Crystal; Space group; Functional; Volume [Å³ per atom]; measured
Cl8CrK2Tl; P2/m, monoclinic; r2SCAN+U+rVV10; 28; -
BFeW; P-62m, hexagonal; DFT (r2SCAN); 10; -
NiPd2Pt; P4/mmm, tetragonal; DFT (r2SCAN); 14; -
CoLi2Mn3O8; R-3m, rhombohedral; r2SCAN+U; 10; -
AgAu2Mn; I-4m2, tetragonal; DFT (r2SCAN); 17; -
C13H14Cl2F6N3P; P-1; r2SCAN+rVV10; 10; -
CoNa4O3; Cc, monoclinic; r2SCAN+U; 14; volume = 14.67 Å³/atom (diffraction)
Cu3Er2RbS5; Cmcm, orthorhombic; DFT (r2SCAN); 20; volume = 20.28 Å³/atom (diffraction)
Ca2Cu2In; Immm, orthorhombic; DFT (r2SCAN); 22; -
Au3NbPd4; I4/mmm, tetragonal; DFT (r2SCAN); 16; -
Na3Bi3USe8; R-3m; r2SCAN+rVV10; 28; -
O4PSn; P2_1/c, monoclinic; DFT (r2SCAN); 13; -
BaCaZn2Sn2; P-3m1; DFT (r2SCAN); 28; -
Br7Ga2Hg2; Cm, monoclinic; r2SCAN+rVV10; 32; -
SrCo2Ga2B; P4/mmm; DFT (r2SCAN); 15; -
BaIr6Ga12; R-3m; DFT (r2SCAN); 17; -
GaPd7; Fm-3m, cubic; DFT (r2SCAN); 15; -
Co3O8Sr3; Cm, monoclinic; r2SCAN+U; 12; -
ZnMnAl4Se8; C2; DFT (r2SCAN); 25; -
Ba3NpO6; C2/m, monoclinic; DFT (r2SCAN); 18; -
TiZn13; C2/m, monoclinic; DFT (r2SCAN); 15; -
BiTcO4F; C2/m; DFT (r2SCAN); 17; -
CaMg30O32Ti; P4/mmm, tetragonal; r2SCAN+U; 10; -
Co9GaV2; P4/mmm, tetragonal; DFT (r2SCAN); 11; -